Simulation summary

1. MgCd3Hg4Te8 (Pm), neutral Cd vacancy (site 3 of 3), 32-atom cell: DFT-HSE06 (remark: doubtful: the run may have ended in a false, metastable or unconverged electronic or spin state) calculated ε(lowest unoccupied) − ε(highest occupied) 0.000 eV
2. Ir₄VLa₂Si₃ (P4̄m2, tetragonal), neutral iridium self-interstitial, 30-atom cell, chemical potentials of the pure elements: r2SCAN+D3(BJ) (remark: doubtful: it includes the strain energy of another functional's geometry) ΔEf 2.45 eV
3. delta-molybdenum mononitride (P6₃mc, hexagonal), lanthanum atom occupying a molybdenum lattice site (site 1 of 2), site fraction 1/16: DFT-r2SCAN (remark: doubtful) ΔE_sub 2.02 eV
4. C40 CrSi2 (P6222), Mo substituting for Cr, 1 in 9: DFT-HSE06 calculated largest eigenvalue gap in the neighborhood of the Fermi level 1.287 eV, calculated ε(lowest unoccupied) − ε(highest occupied) 1.287 eV; vs measured: undoped CrSi2 (C40 hexagonal, P6222): band gap = 0.35 eV (indirect)
5. potassium hexafluoroplatinate(V) (R3̄m, rhombohedral): DFT-r2SCAN average volume per atom 14.8 Å3/atom
6. Bi₃Ca₈AsO₂ (Amm2, orthorhombic): SevenNet-l3i5+D3(BJ) (machine-learned potential) shear sound speed (polycrystalline) 1.796 km s⁻¹, Debye temperature ΘD from the average sound velocity 205.0 K
7. stishovite (silicon dioxide) (P4₂/mnm, tetragonal), selenium atom occupying a silicon lattice site, doped with 12.5% selenium: DFT-PBEsol calculated largest eigenvalue gap in the neighborhood of the Fermi level 3.091 eV, calculated ε(lowest unoccupied) − ε(highest occupied) 3.091 eV; vs measured: undoped SiO2 (P42/mnm): optical gap = 8.75 eV (single crystal, 290 K, optical absorption threshold)
8. niobium digermanide (P3₂12, trigonal), tungsten atom occupying a niobium lattice site, site fraction 1/9: DFT-r2SCAN ΔE_sub 1.54 eV